DFT results

(10-10)-oriented NiKP$_{3}$O$_{9}$ surface (space group No. 146) by r2SCAN+rVV10 => semilocal electron affinity χ = E$_{vac}$ − E$_{C}$ 4.54 eV, ionisation energy I at the semilocal level 8.00 eV
(311)-oriented Hf$_{2}$ThO$_{6}$ surface (space group No. 60), against: GaN by HSE06, as a correction to r2SCAN => IP_HSE06 7.84 eV, EA (HSE06) 1.28 eV
Bi$_{4}$Si$_{3}$S$_{12}$ (space group No. 220) by r²SCAN => volumetric mass density 4.48 g/cc, decomposition energy (negative if stable) 136 meV/atom, cohesive energy E$_{c}$ 3.53 eV/atom
(112)-oriented Ga$_{3}$CaSi surface (space group No. 107) by r²SCAN => surface energy per unit area 0.60 J m⁻²
SnZnP$_{2}$ (space group No. 164) by r2SCAN+rVV10 => net magnetization 0.00 Bohr magnetons per atom
TlCl (space group Pm-3m) by HSE => calculated band-gap energy 2.74 eV [experiment: band gap = 3.2 eV (single crystal, luminescence excitation spectra)]
HfSm$_{2}$N$_{3}$ (space group No. 12) by r²SCAN => volumetric mass density 10.10 g/cc, decomposition energy (negative if stable) 9 meV/atom, density of states at the Fermi level 0.18 per eV per atom
SnNi (space group No. 63) by r²SCAN => net magnetization 0.00 Bohr magnetons per atom
PoTe$_{2}$ (space group No. 164) by HSE => calculated direct gap E$_{g}$^dir 0.77 eV
Mg$_{2}$Cu$_{2}$Li$_{2}$PH$_{4}$Br$_{9}$ (space group No. 1) by r²SCAN => ΔE$_{f}$ -0.97 eV/atom
Sc5Ir2O12 (space group C2/m) by PBE0 => calculated direct gap E$_{g}$^dir 1.49 eV, volumetric mass density 6.22 g/cc
Co12Ni9Te4 (space group P4mm) by r²SCAN => ΔE$_{f}$ -0.02 eV/atom
BiO(NO3) (space group Pcca), (010) surface by HSE06, as a correction to r2SCAN+rVV10 => IP_HSE06 9.51 eV, EA (HSE06, most stable surface) 5.39 eV
Pb$_{3}$AgK$_{5}$I$_{12}$ (space group No. 6) by HSEsol => average volume per atom 46.0 Å^3/atom
Fe2Cr4O15 (space group C2) by r2SCAN+U+rVV10 => G 18 GPa, elastic modulus 44 GPa
(113)-oriented SnGa$_{4}$Ir$_{2}$Ru surface (space group No. 118) by r²SCAN => surface energy per unit area 1.57 J m⁻²
SmCsS$_{2}$ (space group No. 166) by r²SCAN => volumetric mass density 4.73 g/cc
(100)-oriented Zn$_{2}$NH$_{2}$F$_{3}$ surface (space group No. 31) by r²SCAN => surface energy per unit area 0.31 J m⁻²
(01-12)-oriented TaZr$_{2}$C$_{2}$N surface (space group No. 164) by r²SCAN => surface energy per unit area 1.70 J m⁻²
Fe$_{6}$B$_{5}$C (space group No. 38) by r²SCAN => ΔE$_{f}$ -0.10 eV/atom
W$_{3}$Y$_{2}$O$_{12}$ (space group No. 198) by r²SCAN => volumetric mass density 4.04 g/cc, decomposition energy (negative if stable) 21 meV/atom, cohesive energy E$_{c}$ 6.74 eV/atom [experiment: W3Y2O12 (Pbcn): density = 4.4 g/cm³]
RhSrAs (space group No. 198) by r²SCAN => K$_{0}$ 83 GPa
Ru$_{3}$Sr$_{3}$O$_{13}$ (space group No. 2) by r²SCAN => volumetric mass density 4.49 g/cc, cohesive energy E$_{c}$ 4.90 eV/atom
(01-15)-oriented FeTcTi$_{2}$ surface (space group No. 166) by r²SCAN => surface energy per unit area 2.66 J m⁻²
CaNdAlO4 (space group Pnma) by HSE (remark: 4f levels left out) => calculated direct gap E$_{g}$^dir 5.52 eV
ScMgCuS$_{3}$ (space group No. 160) by r²SCAN => net magnetization 0.00 Bohr magnetons per atom
Na$_{3}$SiTe$_{3}$ (space group No. 14) by r2SCAN+rVV10 => G 11 GPa, elastic modulus 28 GPa
Au$_{5}$MgRa$_{3}$ (space group No. 59) by r²SCAN => average volume per atom 30.6 Å^3/atom
BiSc$_{4}$Sb$_{3}$ (space group No. 221), H$_{i}$ defect by r²SCAN => E$_{b}$ of one added H atom -1.12 eV, change in cell volume induced by one extra hydrogen atom 0.4 Å3, net spin moment change of the simulation cell after inserting one hydrogen atom 0.00 μB
Sc3AlO6 (space group R-3) by G0W0 from r2SCAN => calculated G₀W₀ gap 7.29 eV
ThGeO$_{4}$ (space group No. 14) by HSE => calculated direct gap E$_{g}$^dir 6.04 eV, calculated band gap with SOC 5.93 eV, volumetric mass density 7.76 g/cc, decomposition energy (negative if stable) 58 meV/atom [experiment: ThGeO4 (scheelite (α), I41/a): density = 7.98 g/cm³ (directly measured density)]
HgPbLi$_{2}$Te$_{4}$ (space group No. 121) by r2SCAN+rVV10 => ΔE$_{f}$ -0.48 eV/atom